Simulation summary

1. MgSiO3 (space group Pbcn): r2SCAN0 volume 10.6 Å³ per atom [lab value: volume = 10.75 Å³/atom (diffraction)]